DFT results

Y₃Co₂In₄ [P-6] / AM05 / DOS near E_F (about ±0.2 eV) 0.851 states/eV per atom
Cd₂Hg₂ZnSe₅ [I-4m2] / PET-OMAD-S (machine-learned potential) / average volume per atom 27.2 Å3/atom
AuSbTe [C2/m] / r2SCAN / DOS near E_F (about ±0.2 eV) 0.244 states/eV per atom
In2Al2PAs3 [Cmm2], +3% biaxial strain in the (001) plane / PBEsol / energy relative to the unstrained structure 11.90 meV atom⁻¹ / average in-plane stress (σ_xx + σ_yy)/2 (tensile > 0) 2.543 GPa
Ti₄CrCN₄ [I4mm] / PBEsol / DOS near E_F (about ±0.2 eV) 0.356 states/eV per atom / electron spin polarization in an energy window around E_F -5.45 % / largest local spin magnetic moment μ_spin 2.264 Bohr magnetons
RbIF [I4/mmm], on the lattice of CsIF / HSE06 / calculated bandgap energy 2.76 eV
C₄H₁₀N₄O₂ [P-1], P = 2 GPa / HSE06+D3 / distance from N to its farthest first-shell neighbor 1.021 Å / dilatation ΔV/V -9.702 %
Ge (germanium) [P4₃2₁2], -1.5% (100) biaxial strain / LDA / average volume per atom 19.7 Å3/atom; vs experiment: unstrained Ge (P43212): volume = 20.45 Å³/atom (diffraction)
MoFeIr2 [Pmmm] / PBEsol (remark: not the ground state) / frequency of the lowest Γ-point optical mode (negative values denote imaginary frequencies) 112.6 cm^-1
RhPtCuAl₃ [Pmm2], in the NiPtCuAl₃ lattice / PBEsol / DOS near E_F (about ±0.2 eV) 0.515 states/eV per atom
Cs₂SCl₄Br₂ [I4/mmm] / PET-OMat-S (machine-learned potential) / average volume per atom 34.1 Å3/atom
TiVCSi [P-3m1] / PBEsol / DOS near E_F (about ±0.2 eV) 0.421 states/eV per atom / Voigt–Reuss–Hill shear modulus 137.0 GPa / E_VRH 333.8 GPa / C11 338.3 GPa / C12 96.76 GPa / C13 138.1 GPa
YZr₂Au₃ [P4/mmm] / PBEsol / optical reflectance for 589 nm light 55.28 % / refractive index n (λ = 589 nm) 1.476 / imaginary refractive index (589 nm) 2.659 / refractive index n (λ = 193 nm) 1.919 / imaginary refractive index (193 nm) 2.377
D019 Ni₃In, uniaxial strain ε = -0.8% along [0001] / PBEsol / calculated bandgap energy 0.00 eV; vs experiment: unstrained Ni3In (P63/mmc): band gap = 0 eV (a metal, no gap)
BaSrCaPbSe₄ [P-1], P-1 atomic arrangement / r2SCAN / direction-averaged hole mass m_h (harmonic mean) 0.666 m₀ / ΔE vs. P2/m order -13.02 meV atom⁻¹
LiCu₂InTiSe₄ [P-42m] / DSH / calculated minimum direct energy gap 2.445 eV
CaSnCl6 [P312] / PBEsol / frequency of the lowest Γ-point optical mode (negative values denote imaginary frequencies) 61.26 cm^-1 / mean high-frequency relative permittivity 3.432 / long-wavelength index of refraction (isotropic average) 1.853
Hf₃BN₂ [Immm] / WC / DOS near E_F (about ±0.2 eV) 0.234 states/eV per atom
Cd3PbTe4 [Pm-3m] / HSE06 / ΔE_f -0.37 eV/atom
NiAuAgSn2 [P3m1] / HSE06 / calculated bandgap energy 0.00 eV
SrLa₂SnO₆ [R-3] / PBEsol / direction-averaged hole mass m_h (harmonic mean) 1.195 m₀ / Voigt–Reuss–Hill shear modulus 47.81 GPa / E_VRH 122.8 GPa / C11 204.5 GPa / C12 91.78 GPa
NbW3Se7Te [P3m1] / TM / calculated bandgap energy 0.00 eV
Li₂InGaSe₄ [I-42m] / LDA (remark: without LO-TO splitting) / highest phonon wavenumber at q = 0 (without LO–TO splitting) 414 cm^-1
Nb6InGa [Pm-3] / MS2 (remark: doubtful: the cell's symmetry or starting geometry may have kept it from a lower structure) / DOS near E_F (about ±0.2 eV) 1.425 states/eV per atom
Sc₃Sn₂N₄ [R-3m] / r2SCAN / D_calc 4.725 g/cm^3 / mean NN distance 2.214 Å / lattice constant a 3.459 Å / unit cell dimension c 43.57 Å / mean Sn-site bond distance (CN = 6) 2.911 Å
SrCoNiP₂ [F222], I-4m2 atomic arrangement / SCAN+rVV10 / DOS near E_F (about ±0.4 eV) 0.511 states/eV per atom / electron spin polarization in an energy window around E_F 9.46 % / largest local spin magnetic moment μ_spin 1.122 Bohr magnetons
Cs₄Au₂PSb [Amm2] / HSE06 / calculated bandgap energy 1.58 eV
τ-MnAl [P4/mmm] / r2SCAN / v_L (polycrystal) 6.788 km/s / S-wave velocity of the polycrystalline material 4.163 km/s / Debye characteristic temperature from elastic data 575.5 K
Rb2UO4 [I4/mmm] / PBEsol (remark: without LO-TO splitting) / highest phonon wavenumber at q = 0 (without LO–TO splitting) 670 cm^-1
MnSn2 [I4/mcm], +0.8% uniaxial strain along [001] / SCAN / DOS near E_F (about ±0.2 eV) 0.448 states/eV per atom / electron spin polarization in an energy window around E_F -13.00 % / largest local spin magnetic moment μ_spin 2.686 Bohr magnetons; vs experiment: unstrained MnSn2 (I4/mcm): ordered moment = 2.33 μB (for Mn)
SrPtGe₃ [I4mm] / LAK / DOS near E_F (about ±0.2 eV) 0.325 states/eV per atom
Hf2Ge [I4/mcm] / WC / DOS near E_F (about ±0.2 eV) 0.416 states/eV per atom